{"compound": "ZrPbO3", "space_group": "Pnma", "method": "PBEsol", "remark": "doubtful: it includes the strain energy of another functional's geometry", "E_f [eV per atom]": -2.55}
{"compound": "ordered In0.5Ga0.5Sb", "space_group": "P3m1", "method": "PBE", "remark": "doubtful", "elastic constant C44 [GPa]": 18.37, "Poisson's ratio (Hill)": 0.262, "empirical Vickers hardness estimate [GPa]": 3.385, "polycrystalline longitudinal elastic wave velocity v_l [km/s]": 3.604, "v_t (polycrystal) [km/s]": 2.048, "Debye temperature from elastic constants [K]": 210.8}
{"compound": "ordered Mg0.25Cd0.5Zn0.25O", "space_group": "P3m1", "system": "-1.5% biaxial strain in the (11-20) plane", "method": "AM05", "CBM effective mass [m_e]": 0.12}
{"compound": "chalcopyrite InCuS2", "space_group": "I-42d", "system": "-3% biaxial strain in the (100) plane", "method": "PBE", "average volume per atom [A^3/atom]": 21.4, "lab value": "unstrained InCuS2 (I-42d): volume 21.04 Å³/atom (diffraction)"}
{"compound": "Pt2NiCu9", "space_group": "P4/mmm", "system": "-3% biaxial strain in the (110) plane", "method": "PBE", "remark": "doubtful", "density of states within about 0.4 eV of the Fermi energy [states/eV per atom]": 0.429}
{"compound": "FeCoBaAs2", "space_group": "I-4m2", "system": "-1% biaxial strain in the (001) plane", "method": "PBEsol", "average volume per atom [A^3/atom]": 18.8}
{"compound": "hcp Ag", "system": "+3% biaxial strain in the (0001) plane", "method": "PBEsol", "remark": "without LO-TO splitting", "maximum zone-center phonon frequency (no LO-TO splitting) [cm^-1]": 177}
{"compound": "Au2AgLiBr8", "space_group": "P-1", "method": "SevenNet-0+D3(BJ) (machine-learned potential)", "average volume per atom [A^3/atom]": 26.2}
{"compound": "AlCo2Ti", "space_group": "P4/mmm", "system": "-1.5% uniaxial strain along [001]", "method": "PBE", "density of states within about 0.2 eV of the Fermi energy [states/eV per atom]": 0.536, "⟨v_F⟩ [10⁵ m/s]": 2.985, "spin polarization P close to the Fermi level [%]": 28.92, "maximum atom-resolved spin moment [μ_B]": 0.507, "lab value": "unstrained AlCo2Ti (Fm-3m): ordered moment 0.35 μB (for Co)"}
{"compound": "CdCoF4", "space_group": "Cmmm", "system": "on the lattice of MgCoF4", "method": "mBJ", "maximum atom-resolved spin moment [μ_B]": 2.833}
{"compound": "SnGe4Si", "space_group": "C2", "method": "PBEsol", "CBM effective mass [m_e]": 0.07}
{"compound": "InAlP2", "space_group": "P3m1", "method": "PBEsol", "elastic constant C13 [GPa]": 40.99, "elastic constant C33 [GPa]": 153.1, "elastic constant C44 [GPa]": 30.22, "Poisson's ratio (Hill)": 0.290, "empirical Vickers hardness estimate [GPa]": 5.583, "polycrystalline longitudinal elastic wave velocity v_l [km/s]": 5.808}
{"compound": "Bi2Sb4Se6Te3", "system": "nanosheet", "method": "HSE06@PBE", "electron affinity (EA) [eV]": 4.61}
{"compound": "ReV6O12", "space_group": "R-3", "method": "PBE+U", "magnetic moment per atom [μB/atom]": 0.05}
{"compound": "Hg2Cd4Se5Te", "space_group": "P3m1", "system": "on the lattice of Hg2Zn4Se5Te", "method": "HSE06", "theoretical bandgap [eV]": 0.33}
{"compound": "In3AlNSb3", "space_group": "R3m", "method": "PET-OMat-S+D3(BJ) (machine-learned potential)", "remark": "without LO-TO splitting", "maximum zone-center phonon frequency (no LO-TO splitting) [cm^-1]": 599}
{"compound": "FeNi", "space_group": "R-3m", "method": "LDA (VWN)", "density of states within about 0.2 eV of the Fermi energy [states/eV per atom]": 1.054, "⟨v_F⟩ [10⁵ m/s]": 3.219, "spin polarization P close to the Fermi level [%]": -30.70, "maximum atom-resolved spin moment [μ_B]": 2.265, "lab value": "Fe0.5Ni0.5 (alloy, Fm-3m): ordered moment 2.54 μB (single crystal, for Fe, 300 K, disordered, neutron scattering)"}
{"compound": "GeC", "space_group": "P3m1", "system": "-3% biaxial strain in the (0001) plane", "method": "PBEsol+D3(BJ)", "CBM effective mass [m_e]": 0.69}
{"compound": "ordered W0.5Mo0.5", "space_group": "Cmme", "system": "+3% biaxial strain in the (100) plane, other dimensions held", "method": "r2SCAN", "remark": "doubtful", "strain-induced change in total energy [meV per atom]": 56.34}
{"compound": "ReTaS4", "space_group": "P-6m2", "method": "PBE+D3(BJ)", "E_f [eV per atom]": -0.79}
{"compound": "ordered In0.5Ga0.5N", "space_group": "Cm", "method": "GLLB-SC", "CBM effective mass [m_e]": 0.09}
{"compound": "MnVPSb", "space_group": "P3m1", "system": "at 2 GPa", "method": "PBEsol", "density of states within about 0.2 eV of the Fermi energy [states/eV per atom]": 0.576, "⟨v_F⟩ [10⁵ m/s]": 2.234, "spin polarization P close to the Fermi level [%]": -30.71, "maximum atom-resolved spin moment [μ_B]": 1.992}
{"compound": "4H-SiC", "system": "started as P63mc", "method": "RPBE", "average volume per atom [A^3/atom]": 10.7, "lab value": "SiC (24-layer polytype, R3m): volume 10.37 Å³/atom (diffraction)"}
{"compound": "CuMgO2", "space_group": "P4mm", "system": "at 16 GPa", "method": "rev-vdW-DF2", "ρ_calc [g/cm3]": 5.127, "avg. NN distance r_NN [angstrom]": 1.922, "shortest O nearest-neighbour distance [angstrom]": 1.890, "maximum first-shell bond length around oxygen [angstrom]": 2.042, "relative change in volume ΔV/V_0 [%]": -25.96}
{"compound": "GePb2O6", "space_group": "C222", "method": "r2SCAN0", "theoretical E_g^dir [eV]": 3.013}
{"compound": "Sn", "space_group": "Imma", "method": "PBEsol", "density of states within about 0.4 eV of the Fermi energy [states/eV per atom]": 0.480}
{"compound": "Ga3ScB3", "space_group": "R3m", "system": "on the lattice of GdGa3B3", "method": "r2SCAN", "density of states within about 0.2 eV of the Fermi energy [states/eV per atom]": 0.402}
{"compound": "Sn3Pd5Au4", "space_group": "P3m1", "system": "on the lattice of Au4Cu5Sn3", "method": "PW91", "theoretical bandgap [eV]": 0.00}
{"compound": "Pb2RuNbO6", "space_group": "P4/mbm", "method": "PBEsol", "remark": "doubtful: it includes the strain energy of another functional's geometry", "E_f [eV per atom]": -1.69}
{"compound": "MgGeZn4O6", "space_group": "P3m1", "method": "PBE", "theoretical bandgap [eV]": 0.56}
{"compound": "Mo2W3HfN6", "space_group": "P-3m1", "system": "at 4 GPa", "method": "PBEsol", "lattice constant a [angstrom]": 2.844, "lattice constant c [angstrom]": 17.17, "ρ_calc [g/cm3]": 13.89, "avg. NN distance r_NN [angstrom]": 2.166, "shortest Mo nearest-neighbour distance [angstrom]": 2.165, "maximum first-shell bond length around molybdenum [angstrom]": 2.170}
{"compound": "SnZrHf2Se8", "space_group": "I-42m", "method": "PBE", "CBM effective mass [m_e]": 0.69}